{"formula": "Ga₄InAs₄Sb", "sg": "Cm, #8", "xc": "SevenNet-l3i5 (machine-learned potential)", "lowest optical phonon frequency at Γ (imaginary shown as negative) [cm^-1]": 54.83}
{"formula": "Al₃PtTa₂", "sg": "R-3m, #166", "xc": "r2SCAN+SOC", "volume per atom [Å3/atom]": 15.4}
{"formula": "Ni₂CoRu₅", "sg": "I4/mmm, #139", "xc": "PBEsol", "electronic density of states near the Fermi level (within about 0.2 eV) [states/eV per atom]": 1.155, "spin polarization near the Fermi level [%]": -3.73, "maximum local spin moment [Bohr magnetons]": 1.262}
{"formula": "LiBiBaSSe₂", "sg": "Cmcm, #63", "xc": "r2SCAN", "orientationally averaged effective hole mass (harmonic average) [m_e]": 0.382}
{"formula": "HfBaN₂O₈", "sg": "P-3m1, #164", "xc": "PBEsol", "median ħω of optical transitions [eV]": 9.175}
{"formula": "TlHg₂La", "sg": "Fm-3m, #225", "xc": "r2SCAN", "B_0 [GPa]": 55}
{"formula": "FeGaCu₂O₄", "sg": "P-6m2, #187", "case": "+1.5% shear strain between [1-100] and [0001]", "xc": "PBEsol", "remark": "doubtful", "E_strained − E_unstrained [meV atom⁻¹]": 0.245, "σ_shear [GPa]": 0.508}
{"formula": "AsF₃", "sg": "P6₃, #173", "case": "at 4 GPa", "xc": "GLLB-SC", "calculated minimum vertical band gap [eV]": 8.606}
{"formula": "Al₇Ta₆", "sg": "R-3m, #166", "case": "-1% uniaxial strain along [11-20]", "xc": "PBEsol", "volume per atom [Å3/atom]": 15.8}
{"formula": "Ni₇PdPtFe₃", "sg": "Pmmm, #47", "xc": "r2SCAN", "largest Pd–ligand distance in the first coordination shell [angstrom]": 2.661}
{"formula": "Ni₅PdPt₄", "sg": "P4/mmm, #123", "xc": "r2SCAN", "volume per atom [Å3/atom]": 13.1}
{"formula": "Ta4SnC2As", "sg": "P-6m2", "case": "+2.4% biaxial strain in the (0001) plane", "xc": "PBEsol", "volume per atom [Å3/atom]": 15.0}
{"formula": "C₁₈H₁₂N₂S₂", "sg": "P-1, #2", "case": "at 4 GPa", "xc": "r2SCAN+D3(BJ)-ATM", "volume per atom [Å3/atom]": 8.9}
{"formula": "SnH₈", "sg": "I-4m2, #119", "case": "at 1 GPa", "xc": "vdW-DF", "electron effective mass [m_e]": 0.59}
{"formula": "GaNiAgSc", "sg": "P6₃mc, #186", "xc": "RPA@r2SCAN", "formation energy per atom [eV atom⁻¹]": -0.39}
{"formula": "Ti4Se3S", "sg": "C2", "xc": "r2SCAN", "density [g/cm^3]": 5.785, "average nearest-neighbour interatomic distance [angstrom]": 2.545, "a-axis lattice constant [angstrom]": 4.744, "length of lattice vector b [angstrom]": 11.75, "unit-cell parameter c [angstrom]": 4.743, "conventional-cell β [°]": 90.12}
{"formula": "Ir₂FeIn", "sg": "Fm-3m, #225", "xc": "HSE06", "electronic density of states near the Fermi level (within about 0.2 eV) [states/eV per atom]": 0.309, "spin polarization near the Fermi level [%]": 33.22, "maximum local spin moment [Bohr magnetons]": 3.646}
{"formula": "Al₄Hf₅", "sg": "P6₃/mcm, #193", "xc": "PET-OMat-S (machine-learned potential)", "lowest optical phonon frequency at Γ (imaginary shown as negative) [cm^-1]": 49.06}
{"formula": "MnK₂S₂", "sg": "Ibam, #72", "case": "+0.75% uniaxial strain along [100]", "xc": "r2SCAN", "electron effective mass [m_e]": 3.23}
{"formula": "CuLi2IrH6", "sg": "P-3m1", "xc": "SG4", "electron effective mass [m_e]": 0.53}
{"formula": "Au₃MnTi₄", "sg": "P4/mmm, #123", "xc": "PBEsol+DMFT", "maximum dynamically screened moment of a d shell in the paramagnetic state [Bohr magnetons]": 0.498, "highest instantaneous on-site magnetic moment of the d electrons [Bohr magnetons]": 1.815, "quasiparticle mass enhancement": 1.399}
{"formula": "WS2", "sg": "P-6m2", "case": "at 3 GPa", "measured": "WS2 (R3m) at ambient pressure: volume = 17.74 Å³/atom (diffraction)", "xc": "rVV10", "volume per atom [Å3/atom]": 19.0}
{"formula": "NbSn4S6Se4", "sg": "P3m1", "xc": "optB86b-vdW", "remark": "doubtful: it includes the strain energy of another functional's geometry", "formation energy per atom [eV atom⁻¹]": -0.55}
{"formula": "Ga₈AsP₃Sb₄", "sg": "C2, #5", "xc": "PBEsol", "orientationally averaged effective hole mass (harmonic average) [m_e]": 0.100}